Ba2 Bi1 Cu4 Sn3 in P-4m2; HISS; computed band-gap energy: 0.00 eV
Pt1 Se6 Sn1 Ti1 in P-31m; N12-SX; computed band-gap energy: 0.00 eV
O15 Sr1 V10 in Cmce; HSE06 (remark: doubtful); computed band-gap energy: 0.56 eV
ReGe in P213, on the lattice of MnGe; r2SCAN; computed band-gap energy: 0.00 eV
Mn3 Pt1 in Pm-3n, ↑↑↓; TM; computed band-gap energy: 0.00 eV [experiment: Mn3 Pt1 (cubic L1_2, Pm-3m): band gap 0 eV (metallic, no gap)]
Ag1 In2 Ni1 Pd2 in P3m1, under biaxial strain of -1% in the (11-20) plane; HSE06; computed band-gap energy: 0.00 eV
GaAlSbAs in Pmm2; HSE06; computed band-gap energy: 0.82 eV
C4H10 in P21/c; HISS; computed band-gap energy: 9.23 eV